DFT results

1. La3O4Br (P4/mmm): DFT-PBEsol ΔH_f -3.3 eV/atom
2. Sc₆TaSbO₂ (Fm3̄m, cubic), in the unit cell of Sc₆TaNbO₂: SevenNet-0 (machine-learned potential) (remark: without LO-TO splitting) highest phonon wavenumber at q = 0 (without LO–TO splitting) 293 1/cm
3. Ru₂Pt₃Ag (P4/mmm, tetragonal), in the unit cell of Ru₂Ni₃Ag: DFT-HSE06 (remark: without LO-TO splitting) highest phonon wavenumber at q = 0 (without LO–TO splitting) 308 1/cm
4. M-type YTaO₄, pressurized to 3 GPa: DFT-r2SCAN (remark: without LO-TO splitting) highest phonon wavenumber at q = 0 (without LO–TO splitting) 829 1/cm; vs experiment: YTaO4 (C2/c) at ambient pressure: highest zone-centre phonon = 825 cm⁻¹ (powder, Raman at room temperature)